YCrFeCoC [Pmmm] (-3% biaxial strain in the (001) plane) was studied in PBEsol, where its cell parameter a equals 3.771 Å, its b-axis length equals 3.775 Å, its c equals 4.034 Å, its mass density equals 7.741 g cm⁻³, its nearest-neighbor distance averaged over all atoms equals 2.069 Å and its shortest center-to-vertex distance in the C coordination polyhedron equals 1.885 Å.
Within r2SCAN, the Hf-In compound Hf3In2 [R-3m] (P = 2 GPa) is found to have a cell parameter a of 4.917 Å, a c of 15.21 Å, a mass density of 11.97 g cm⁻³, a nearest-neighbor distance averaged over all atoms of 2.945 Å, a shortest center-to-vertex distance in the In coordination polyhedron of 2.871 Å and a longest In bond length in the first coordination shell of 3.590 Å.
As measured, unstrained NiSe2 (Pa-3) has a density of 6.7948 g/cm³ (300 K). Within r2SCAN, NiSe2 [C2/m] (+2.4% biaxial strain in the (001) plane) is found to have a cell parameter a of 18.73 Å, a b-axis length of 3.667 Å, a c of 4.807 Å, a mass density of 6.537 g cm⁻³, a nearest-neighbor distance averaged over all atoms of 2.420 Å and a shortest center-to-vertex distance in the Ni coordination polyhedron of 2.406 Å.
In the lab, MoO3Sr (perovskite, Pm-3m) shows a density of 6.12 g/cm³ (from unit-cell volume). tetragonal MoO3Sr was studied in PBEsol, where its cell parameter a equals 5.592 Å, its c equals 7.909 Å, its mass density equals 6.219 g cm⁻³ and its nearest-neighbor distance averaged over all atoms equals 2.138 Å.
the Mn-Co-Pd-Ni compound Mn4CoPdNi2 [Cmmm] (P = 10 GPa) was studied in PBEsol, where its cell parameter a equals 4.868 Å, its b-axis length equals 9.624 Å, its c equals 3.579 Å, its mass density equals 9.951 g cm⁻³, its nearest-neighbor distance averaged over all atoms equals 2.301 Å and its ⟨dNN⟩ (Co site, 12-fold coordination) equals 2.439 Å.
the calcium silver silicide CaAg2Si2 [I4/mmm] was studied in r2SCAN, where its cell parameter a equals 4.250 Å, its c equals 10.54 Å, its mass density equals 5.441 g cm⁻³, its nearest-neighbor distance averaged over all atoms equals 2.594 Å, its shortest center-to-vertex distance in the Ag coordination polyhedron equals 2.599 Å and its longest Ag bond length in the first coordination shell equals 2.599 Å.
the tungsten molybdenum selenide WMoSe4 [Cmm2] was studied in r2SCAN+rVV10, where its cell parameter a equals 3.316 Å, its b-axis length equals 13.34 Å, its c equals 5.720 Å, its mass density equals 7.821 g cm⁻³ and its nearest-neighbor distance averaged over all atoms equals 2.530 Å.
the Fe-Co-Ni compound FeCoNi2 [I4/mmm] (+1.2% isotropic strain within the (001) plane) was studied in r2SCAN, where its cell parameter a equals 3.523 Å, its c equals 7.084 Å, its mass density equals 8.770 g cm⁻³, its nearest-neighbor distance averaged over all atoms equals 2.491 Å, its shortest center-to-vertex distance in the Ni coordination polyhedron equals 2.491 Å and its longest Ni bond length in the first coordination shell equals 2.498 Å.
Experimentally, CdO3Sn (Pnma) has a = 5.577, b = 7.874, c = 5.458 Å (single crystal, 300 K, on the paper's own axes) and a density of 7.615 g/cm³ (perovskite type, X-ray cell volume). Within r2SCAN, orthorhombic CdO3Sn is found to have a cell parameter a of 5.616 Å, a b-axis length of 7.921 Å, a c of 5.491 Å, a mass density of 7.591 g cm⁻³ and a nearest-neighbor distance averaged over all atoms of 2.106 Å.
Within PBEsol, the Ga-Sn compound Ga3Sn2 [R-3m] is found to have a cell parameter a of 4.034 Å, a c of 23.50 Å, a mass density of 6.715 g cm⁻³ and a nearest-neighbor distance averaged over all atoms of 2.733 Å.
Within r2SCAN, Au2CdGeS4 [Pmn21] (-0.8% isotropic strain within the (100) plane) is found to have a cell parameter a of 7.918 Å, a b-axis length of 7.142 Å, a c of 6.535 Å, a mass density of 6.356 g cm⁻³, a nearest-neighbor distance averaged over all atoms of 2.296 Å and a shortest center-to-vertex distance in the Cd coordination polyhedron of 2.541 Å.
AsC2V4Zn [P-6m2] (uniaxially strained by +0.75% along [11-20]) was studied in r2SCAN, where its cell parameter a equals 3.016 Å, its c equals 12.02 Å, its mass density equals 6.431 g cm⁻³, its nearest-neighbor distance averaged over all atoms equals 2.173 Å, its shortest center-to-vertex distance in the Zn coordination polyhedron equals 2.736 Å and its longest Zn bond length in the first coordination shell equals 3.034 Å.
the Zr-Ir-Ga compound ZrIrGa5 [P4/mmm] (+1% isotropic strain within the (001) plane) was studied in r2SCAN, where its cell parameter a equals 4.264 Å, its c equals 6.630 Å, its mass density equals 8.707 g cm⁻³, its nearest-neighbor distance averaged over all atoms equals 2.633 Å, its shortest center-to-vertex distance in the Ir coordination polyhedron equals 2.529 Å and its longest Ir bond length in the first coordination shell equals 2.529 Å.
When unstrained InSe (rhombohedral, R3m) is measured, the density is 5.53 g/cm³. Within r2SCAN, the indium selenide InSe [I4/mmm] (-1% isotropic strain within the (110) plane) is found to have a cell parameter a of 4.164 Å, a c of 11.39 Å, a mass density of 6.515 g cm⁻³, a nearest-neighbor distance averaged over all atoms of 2.634 Å, a shortest center-to-vertex distance in the In coordination polyhedron of 2.634 Å and a longest In bond length in the first coordination shell of 2.979 Å.
Experimentally, Sr2Pd2Al (Fdd2) has a = 10.415, b = 15.582, c = 6.044 Å (293 K, diffraction, on the paper's own axes). Within r2SCAN, the Sr-Pd-Al compound Sr2Pd2Al [Fdd2] (+1% isotropic strain within the (001) plane) is found to have a cell parameter a of 10.52 Å, a b-axis length of 15.86 Å, a c of 5.994 Å, a mass density of 5.515 g cm⁻³, a nearest-neighbor distance averaged over all atoms of 2.802 Å and a shortest center-to-vertex distance in the Pd coordination polyhedron of 2.563 Å.
Measurements on unstrained InSb (zincblende, F-43m) find a density of 5.74 g/cm³ (solid at the melting point). Within r2SCAN, InSb [Cmcm] (-1% biaxial strain in the (100) plane) is found to have a cell parameter a of 6.103 Å, a b-axis length of 6.104 Å, a c of 18.24 Å, a mass density of 6.938 g cm⁻³, a nearest-neighbor distance averaged over all atoms of 2.961 Å and a shortest center-to-vertex distance in the In coordination polyhedron of 3.011 Å.
Bi2SSeTe [C2/m] was studied in rev-vdW-DF2, where its cell parameter a equals 19.83 Å, its b-axis length equals 4.199 Å, its c equals 7.253 Å, its mass density equals 7.295 g cm⁻³, its nearest-neighbor distance averaged over all atoms equals 2.929 Å and its β (conventional cell) equals 98.17 degrees.
Within HSE06, PbCdSTe [R3m] (at 0.5 GPa) is found to have a cell parameter a of 4.241 Å, a c of 41.39 Å, a mass density of 7.409 g cm⁻³, a nearest-neighbor distance averaged over all atoms of 2.940 Å, a shortest center-to-vertex distance in the Cd coordination polyhedron of 2.802 Å and a longest Cd bond length in the first coordination shell of 3.035 Å.
CGe3Si4 [P3m1] was studied in r2SCAN, where its cell parameter a equals 3.710 Å, its c equals 12.39 Å, its mass density equals 3.848 g cm⁻³ and its nearest-neighbor distance averaged over all atoms equals 2.218 Å.
Within r2SCAN, the Pt-Ni compound PtNi8 [I4/mmm] is found to have a cell parameter a of 7.525 Å, a c of 3.549 Å, a mass density of 10.99 g cm⁻³ and a nearest-neighbor distance averaged over all atoms of 2.448 Å.
Within PBEsol, Pb4SeSn2Te5 [P3m1] is found to have a cell parameter a of 4.477 Å, a c of 21.95 Å, a mass density of 7.771 g cm⁻³ and a nearest-neighbor distance averaged over all atoms of 3.144 Å.
the Mn-Ni-In compound MnNi2In3 [P4/mmm] was studied in PBEsol, where its cell parameter a equals 3.060 Å, its c equals 9.923 Å, its mass density equals 9.238 g cm⁻³, its nearest-neighbor distance averaged over all atoms equals 2.703 Å, its shortest center-to-vertex distance in the In coordination polyhedron equals 2.678 Å and its longest In bond length in the first coordination shell equals 3.174 Å.
Experiment gives WOBr3 (phase not stated) a density of 5.87 g/cm³. WOBr3 [C2/m] was studied in r2SCAN+rVV10, where its cell parameter a equals 13.10 Å, its b-axis length equals 3.770 Å, its c equals 11.32 Å, its mass density equals 5.873 g cm⁻³, its nearest-neighbor distance averaged over all atoms equals 2.249 Å and its β (conventional cell) equals 117.2 degrees.
the calcium iron nickel carbide Ca4FeNi2C5 [C2/m] (-3% isotropic strain within the (001) plane) was studied in PBEsol (remark: not the ground state), where its cell parameter a equals 10.65 Å, its b-axis length equals 3.622 Å, its c equals 9.965 Å, its mass density equals 3.649 g cm⁻³, its nearest-neighbor distance averaged over all atoms equals 1.870 Å and its shortest center-to-vertex distance in the Ca coordination polyhedron equals 2.498 Å.